r2SCAN run on tetragonal ZrScP2 (space group P4/mmm, No. 123), As_{P} defect (next to 2 Sc and 4 Zr), 1 in 16 finished: lattice constant a = 3.758 angstrom, cell length c = 5.299 angstrom, mean distance between the dopant and its 6 nearest neighbours = 2.714 angstrom, ΔV/V (per-atom volumes) = 0.642 %
PBEsol run on cubic perovskite EuCsF3, La_{Eu} defect, 1 in 8 finished: lattice constant a = 4.766 angstrom, mean distance between the dopant and its 6 nearest neighbours = 2.334 angstrom, ΔV/V (per-atom volumes) = 1.464 %
r2SCAN run on Pd4CuIn3 (space group P4/mmm), Pt substituting for Pd (8-fold site), 1 in 16 finished: lattice constant a = 3.230 angstrom, cell length c = 12.60 angstrom, mean distance between the dopant and its 8 nearest neighbours = 2.833 angstrom, ΔV/V (per-atom volumes) = 0.099 %
PBEsol run on orthorhombic Pb4S3Se (space group Fmm2, No. 42), In_{Pb} defect (next to 5 S and 1 Se), 1 in 16 finished: lattice constant a = 8.410 angstrom, b lattice parameter = 11.86 angstrom, cell length c = 8.399 angstrom, mean distance between the dopant and its 6 nearest neighbours = 2.892 angstrom, ΔV/V (per-atom volumes) = -0.902 %
r2SCAN run on SnPd5Te2, isolated sheet finished: lattice constant a = 4.054 angstrom, vertical distance between the top and bottom atoms = 7.291 angstrom
r2SCAN run on orthorhombic AlGa3PAs3 (space group Pmm2, No. 25), Zn_{Al} defect, 1 in 4 finished: lattice constant a = 3.967 angstrom, b lattice parameter = 7.930 angstrom, cell length c = 5.615 angstrom, mean distance between the dopant and its 4 nearest neighbours = 2.406 angstrom, ΔV/V (per-atom volumes) = -0.292 %
r2SCAN run on A15 IrCr3, Cd_{Ir} defect, 1 in 8 finished: lattice constant a = 4.631 angstrom, mean distance between the dopant and its 12 nearest neighbours = 2.667 angstrom, ΔV/V (per-atom volumes) = 1.288 %
PBEsol run on hexagonal InCe2 (space group P6_3/mmc, No. 194) finished: lattice constant a = 5.373 angstrom, cell length c = 6.557 angstrom, theoretical density = 8.004 g cm⁻³, average nearest-neighbour interatomic distance = 3.161 angstrom, shortest interatomic distance = 3.102 angstrom; vs lab value: a = 5.562, c = 6.911 Å (powder)
r2SCAN run on monoclinic Ni2Co7Y3 (space group C2/m, No. 12) finished: lattice constant a = 8.533 angstrom, b lattice parameter = 4.926 angstrom, cell length c = 8.742 angstrom
rVV10 run on triclinic Sb6Se2Te7 (space group P1, No. 1), Bi_{Sb} defect (site 6 of 6), 1 in 12 finished: lattice constant a = 4.339 angstrom, b lattice parameter = 10.44 angstrom, cell length c = 11.49 angstrom, mean distance between the dopant and its 6 nearest neighbours = 3.170 angstrom, ΔV/V (per-atom volumes) = 0.500 %
r2SCAN run on orthorhombic BiWSc2O8 (space group Cmmm, No. 65) finished: lattice constant a = 6.712 angstrom, b lattice parameter = 6.867 angstrom, cell length c = 6.519 angstrom, theoretical density = 6.750 g cm⁻³, average nearest-neighbour interatomic distance = 1.994 angstrom, shortest interatomic distance = 1.925 angstrom
r2SCAN run on monoclinic W5NbCN5 (space group Pm, No. 6) finished: lattice constant a = 5.004 angstrom, b lattice parameter = 2.885 angstrom, cell length c = 8.581 angstrom, theoretical density = 14.66 g cm⁻³, average nearest-neighbour interatomic distance = 2.178 angstrom, β (conventional cell) = 90.05 °